Computed values

| Formula | Space group | System | Method | Remark | Result | experiment |
|---|---|---|---|---|---|---|
| Mg4Hg2TeS5 | P1 | - | HSE | - | crystallographic density Dx 4.312 g/cm³; nearest-neighbor distance averaged over all atoms 2.492 angstrom; unit-cell parameter a 7.169 angstrom; unit-cell edge length b 7.176 angstrom; c lattice constant 7.195 angstrom; mean nearest-neighbour (NN) distance of tellurium for a coordination number of 4 2.744 angstrom | - |
| Ga4PAsSb2 | Pmm2 | - | GGA-PBEsol | - | Debye temperature ΘD from the average sound velocity 292.8 K | - |
| Ti3S5Se | P3m1 | - | r2SCAN+rVV10 | doubtful: the gap is so narrow that the bands may be crossed or inverted | theoretical direct band gap 0.815 eV | - |
| 3R-LaCuO2 | - | (0001) biaxial strain, ε = -2.4% | SCAN+rVV10 | - | strain energy Es 13.01 meV per atom; mean biaxial stress (tension positive) -4.809 GPa | - |
| Fe2P-type Pd2Ge | - | (0001) biaxial strain, ε = -3% | rev-vdW-DF2 | - | average volume per atom 15.0 Å³ per atom | - |
| WV2TaC4 | R3m | - | GGA-PBEsol | - | incompressibility 333 GPa | - |
| D022 TaNi3 | I4/mmm | - | HSE | - | average volume per atom 11.9 Å³ per atom | volume = 12.26 Å³/atom (diffraction) |
| B19 VPt | - | uniaxial strain ε = +1.6% along [010] | r²SCAN | - | electronic density of states near the Fermi level (within about 0.2 eV) 0.974 states/eV per atom; avg. Fermi velocity vF 3.208 10⁵ m/s; strain energy Es 5.028 meV per atom; uniaxial stress σ (positive in tension) 7.135 GPa | - |